{"compound": "GaAsSiSe", "space_group": "P3m1, no. 156", "method": "PBEsol on HSE06 bands+SOC", "directionally averaged electron mobility at 300 K [cm² V⁻¹ s⁻¹]": 83.19, "ab-plane electron mobility μ_e at T = 300 K [cm² V⁻¹ s⁻¹]": 88.13, "c-axis electron mobility μ_n (300 K) [cm² V⁻¹ s⁻¹]": 73.30, "300 K hole mobility μ_p, avg. over crystal directions [cm² V⁻¹ s⁻¹]": 240.7, "in-plane (ab) hole mobility at 300 K [cm² V⁻¹ s⁻¹]": 96.16, "hole mobility along the c axis at 300 K [cm² V⁻¹ s⁻¹]": 529.8}
{"compound": "Li2CdI4", "space_group": "I-42m", "method": "PET-OMat-S (machine-learned potential)", "isotropic shear modulus μ (Hill approximation) [GPa]": 4.41, "polycrystalline Young's modulus (Hill) [GPa]": 11.24, "C11 [GPa]": 11.26, "C12 [GPa]": 5.32, "C13 [GPa]": 7.31, "C33 [GPa]": 13.52}
{"compound": "ScPdSn", "space_group": "P63mc", "method": "PBEsol", "C44 [GPa]": 43.54, "intraband plasma frequency ω_p (isotropic average) [eV]": 4.262, "intraband plasma frequency ω_p (E ∥ ab) [eV]": 3.366, "Drude ħω_p (c-axis component) [eV]": 5.643, "directionally averaged resistivity–mean free path product [10⁻¹⁶ Ω m²]": 12.85, "ρ_0λ within the basal plane [10⁻¹⁶ Ω m²]": 22.18}
{"compound": "Ta₅Mo₂", "space_group": "I4/mmm, no. 139", "method": "PET-OMAD-S (machine-learned potential)", "V/N [Å3/atom]": 16.9}
{"compound": "gahnite (ZnAl₂O₄)", "method": "HSE06", "computed energy gap [eV]": 5.98}
{"compound": "MgAl₂S₄", "space_group": "R3̄m, no. 166", "method": "r²SCAN+D3(BJ)", "V/N [Å3/atom]": 20.3, "experiment": "MgAl2S4 (Pnma): volume = 19.10 Å³/atom (diffraction)"}
{"compound": "alpha-FeSi₂", "system": "(001)-plane biaxial strain: -2.4%", "method": "HSE06", "lowest zone-center optical phonon frequency (negative if imaginary) [cm-1]": 243.5}
{"compound": "ScInZr2C4", "space_group": "Cmmm", "method": "r²SCAN+SOC", "density of states N(E) averaged over approximately E_F ± 0.2 eV [states/eV per atom]": 0.528}
{"compound": "ordered In₀.₇₅Al₀.₂₅As₀.₇₅Sb₀.₂₅", "space_group": "Pm, no. 6", "method": "r²SCAN", "remark": "doubtful: the gap is so narrow that the bands may be crossed or inverted", "computed smallest direct gap [eV]": 0.021}
{"compound": "ordered Ge₀.₅Si₄.₅C", "space_group": "Pmm2, no. 25", "system": "under uniaxial strain of +2.4% in the [100] direction", "method": "PBEsol", "density of states N(E) averaged over approximately E_F ± 0.4 eV [states/eV per atom]": 0.067, "strain energy per atom [meV per atom]": 3.919, "stress along the uniaxial loading direction (positive for tension) [GPa]": 3.300}
{"compound": "ZnCu₄S₄Te", "space_group": "I4̄, no. 82", "method": "rSCAN", "remark": "doubtful: it includes the strain energy of another functional's geometry", "formation energy from the elements [eV atom⁻¹]": -0.35}
{"compound": "ordered Al₀.₆In₀.₄P₀.₈Sb₀.₂", "space_group": "P1, no. 1", "method": "r²SCAN", "harmonic mean of the directional hole effective masses [m_e]": 0.282, "maximum zone-centre phonon frequency ω_max of the modelled cell [cm-1]": 429.1, "enthalpy of mixing ΔH_mix from the I4̄ end members In₅P₄Sb and Al₅P₄Sb [meV per atom]": 3.982}
{"compound": "HfScSi", "space_group": "Ima2, no. 46", "method": "r²SCAN", "density of states N(E) averaged over approximately E_F ± 0.2 eV [states/eV per atom]": 1.014}
{"compound": "VReAs", "space_group": "P4/nmm, no. 129", "method": "PET-MAD-S 1.6 (machine-learned potential)", "V/N [Å3/atom]": 15.4}
{"compound": "Rb2ZrCl6", "space_group": "R-3", "method": "HSE06+D3(BJ)", "V/N [Å3/atom]": 27.9, "experiment": "Rb2ZrCl6 (Fm-3m): volume = 29.29 Å³/atom (diffraction)"}
{"compound": "Cu2CdPbS2Se2", "space_group": "C2", "system": "+3.6% shear strain between [010] and [100]", "method": "PET-MAD-S 1.6 (machine-learned potential)", "strain energy per atom [meV per atom]": 2.567, "shear stress component [GPa]": 0.965}
{"compound": "YBO₃", "space_group": "Pnma, no. 62", "method": "PBEsol", "remark": "doubtful: it relaxed to a cell whose proportions differ from the given one's by over 8%", "lowest zone-center optical phonon frequency (negative if imaginary) [cm-1]": -749.6, "ε_∞ (isotropic average)": 4.300, "mean long-wavelength refractive index": 2.074}
{"compound": "Hf₂WGa₃", "space_group": "R3̄m, no. 166", "method": "HSE06", "C33 [GPa]": 286.5, "C44 [GPa]": 116.1, "Voigt-Reuss-Hill Poisson ratio ν_VRH": 0.249, "longitudinal sound velocity v_l (polycrystalline) [km/s]": 4.849, "transverse wave speed c_T in a polycrystalline solid [km/s]": 2.803, "elastic Debye temperature θ_D [K]": 359.1}
{"compound": "LuAlBr₅Cl", "space_group": "P1, no. 1", "method": "rVV10", "isotropic shear modulus μ (Hill approximation) [GPa]": 8.92, "polycrystalline Young's modulus (Hill) [GPa]": 22.96, "maximum zone-centre phonon frequency ω_max of the modelled cell [cm-1]": 304.4, "enthalpy of mixing ΔH_mix from the C2 end members LuAlCl₆ and LuAlBr₆ [meV per atom]": 0.710, "Voigt-Reuss-Hill Poisson ratio ν_VRH": 0.288}
{"compound": "B₅AlAs₂Sb₄", "space_group": "P3m1, no. 156", "method": "revTPSS", "density of states N(E) averaged over approximately E_F ± 0.4 eV [states/eV per atom]": 0.150}
{"compound": "BaSr₂CaPt", "space_group": "P4/mmm, no. 123", "method": "PBEsol", "ρ(300 K) [μΩ-cm]": 27.1}
{"compound": "Zn5S3SeTe", "space_group": "R3m", "method": "r²SCAN", "V/N [Å3/atom]": 21.9}
{"compound": "LuInGa₂N₄", "space_group": "I4̄, no. 82", "method": "optB88-vdW", "computed energy gap [eV]": 1.32}
{"compound": "TiMoGe₂Si₂", "space_group": "Amm2, no. 38", "system": "under uniaxial strain of -1% in the [001] direction", "method": "r²SCAN", "lowest zone-center optical phonon frequency (negative if imaginary) [cm-1]": 137.0}